Calculated properties

crystal & symmetry & case & theory & remark & result & expt. \\
\hline
ReAlPb & #107 & - & PET-OMat-S (machine-learned potential) & - & min. optical phonon freq. at Γ (imag. as negative) 94.68 1/cm & - \\
B3 beryllium telluride & - & -0.5% uniaxial strain along [001] & PBEsol & - & mean phonon thermal conductivity κ$_{ph}$ at a temperature of 300 K 86.11 W/(m K); basal-plane (⊥ c) lattice thermal conductivity at T = 300 K 86.62 W/(m K); c-axis lattice thermal conductivity at 300 K 85.09 W/(m K); lattice thermal conductivity (κ$_{xx}$ + κ$_{yy}$ + κ$_{zz}$)/3 at 300 K with one isotope per element 176.8 W/(m K) & - \\
LiIn2BiI6 & R3 & - & HISS & - & calculated direct gap E$_{g}$,dir 2.449 eV; directionally averaged hole effective mass (harmonic mean) 0.754 m_0; Voigt–Reuss–Hill shear modulus 4.43 GPa; polycrystalline Young's modulus (Hill) 11.33 GPa; single-crystal elastic constant C11 17.24 GPa; single-crystal elastic constant C12 7.96 GPa & - \\
YScAl$_{2}$N$_{4}$ & #12 & - & PBEsol & - & static dielectric constant κ 36.3 & - \\
LaTaAs$_{2}$ & #166 & - & r²SCAN & - & in-plane ρ$_{0}$ × λ (⊥ c) 21.28 10⁻¹⁶ Ω m²; ρλ figure of merit for c-axis transport 31.93 10⁻¹⁶ Ω m² & - \\
SrAl$_{2}$Zn$_{2}$Ga$_{2}$ & #166 & - & HSE06 & - & D(E) averaged from about 0.2 eV below to about 0.2 eV above E$_{F}$ 0.328 states/eV per atom & - \\
Zr$_{2}$W & #12 & - & HSE06 & - & D(E) averaged from about 0.2 eV below to about 0.2 eV above E$_{F}$ 1.013 states/eV per atom & - \\
RuLaBa$_2$O$_6$ & R$\bar{3}$ & -1.5% isotropic strain within the (0001) plane & HSE06 & not the ground state & cell parameter a 5.970 Å; lattice parameter c 14.94 Å; ρ 6.597 g cm⁻³; avg. NN distance r$_{NN}$ 2.142 Å; shortest Ba–X distance (X in the first shell) 2.748 Å; maximum distance from Ba to its first-shell neighbors 3.087 Å & - \\
titanium(II) selenide (TiSe) & #187 & - & CHGNet 0.3.0 (machine-learned potential) & - & min. optical phonon freq. at Γ (imag. as negative) 182.4 1/cm & - \\
CoNiCuAl$_{3}$ & #38 & - & r²SCAN & - & formation energy -0.30 eV/atom & - \\
Ru5PtAl6 & C2/m & - & MACE-MPA-0 (machine-learned potential) & - & bulk modulus B$_{0}$ 215 GPa & - \\
TiTa3C2 & P3m1 & - & PBEsol+SOC & - & D(E) averaged from about 0.2 eV below to about 0.2 eV above E$_{F}$ 0.583 states/eV per atom & - \\
Al$_{6}$N$_{5}$P & #157 & +1.2% biaxial strain in the (0001) plane & r²SCAN & - & cell parameter a 5.663 Å; lattice parameter c 5.126 Å; ρ 3.066 g cm⁻³; avg. NN distance r$_{NN}$ 1.937 Å; shortest Al–X distance (X in the first shell) 1.883 Å; maximum distance from Al to its first-shell neighbors 2.010 Å & - \\
Nb$_{3}$Ti$_{2}$Mo$_{4}$ & #164 & - & HSE06 & - & calculated bandgap energy 0.00 eV & - \\
Rb$_{2}$ZrCl$_{4}$Br$_{2}$ & #139 & on the lattice of Rb2TiCl4Br2 & HSE06 & - & calculated bandgap energy 4.22 eV & unstrained Rb2ZrCl4Br2 (alloy, Fm-3m): optical gap = 3.78 eV (optical band gap) \\
WAu5 & P2/m & - & HSE06 & doubtful: the cells may be in different spin or electronic states, so their differences needn't come from the stated change & D(E) averaged from about 0.4 eV below to about 0.4 eV above E$_{F}$ 0.519 states/eV per atom & - \\